crystal  space group  case  theory  remark  result  lab value
HfAuAl  P-62m  -  DFT-PBEsol  -  formation energy -0.61 eV/atom  -
PbHgS2  C2/m  -  HLE16  -  me* 0.24 m_0  -
Cr3Si-type SnMo₃  -  -  PET-OMAD-S (machine-learned potential)  -  aggregate compressional wave velocity VP 5.998 km s⁻¹; polycrystalline transverse sound velocity 3.298 km s⁻¹; Debye characteristic temperature from elastic data 432.5 K  -
CdSnS₂  P3m1, trigonal  lattice fixed to that of SnHgS₂  DFT-r2SCAN  without LO-TO splitting  maximum zone-center phonon frequency (no LO-TO splitting) 338 cm⁻¹  -
ordered Al₀.₅Ga₀.₅N  P4/nmm, tetragonal  (4,4) superlattice  DFT-HSE06  -  computed band gap Eg 2.87 eV  -
Mg3Nb2O8  C2/m  -4.5% uniaxial strain along [001]  SCAN  -  computed band gap Eg 4.88 eV  -
Bi₄O₇  P1̄, triclinic  ε_biax = +3% in the (100) plane, all other strains zero  DD-r2SCANH  -  computed band gap Eg 2.62 eV  unstrained Bi4O7 (P-1): band gap 1.89 eV (optical gap quoted from earlier work)
SnLaKF₆  P3, trigonal  -  DFT-HSE06  -  Debye characteristic temperature from elastic data 269.5 K  -
CdPt₂  P3̄m1, trigonal  -  HSE12  -  electronic density of states near the Fermi level (within about 0.2 eV) 0.372 states/eV per atom; Fermi velocity averaged over the Fermi surface 8.358 10⁵ m/s  -
ZrAg₃KSe₄  P4̄3m, cubic  uniaxially strained by +1.6% along [110], zero transverse strain  DFT-r2SCAN  -  strain energy per atom 0.838 meV atom⁻¹; uniaxial stress (+ tensile, − compressive) 0.559 GPa  -
CoPt  R-3m  -  DFT-r2SCAN  -  magnetic moment 1.11 μB/atom  CoPt (L1_0, P4/mmm): saturation moment per atom 0.95 μB (sample only partially ordered, neutron diffraction)
PdHf₂  I4/mmm, tetragonal  -  DFT-PBEsol  -  cell volume per atom 18.8 Å3/atom  volume 19.48 Å³/atom (diffraction)
Ga₂Al₂AsBi₃  P3m1, trigonal  -  DFT-PBEsol  -  lowest Γ-point phonon frequency excluding acoustic modes (imaginary reported as negative) 26.21 cm⁻¹  -
InGaBi2S2  Cm  +3.38% shear strain between [001] and [010]  HSE06+D3(BJ)  without LO-TO splitting  maximum zone-center phonon frequency (no LO-TO splitting) 297 cm⁻¹  -
Li2AcInSe3S  Cm  -  DFT-r2SCAN  -  me* 0.55 m_0  -
Ta₂PbO₆  C2/m, monoclinic  -  r2SCAN+rVV10  -  cell volume per atom 14.7 Å3/atom  -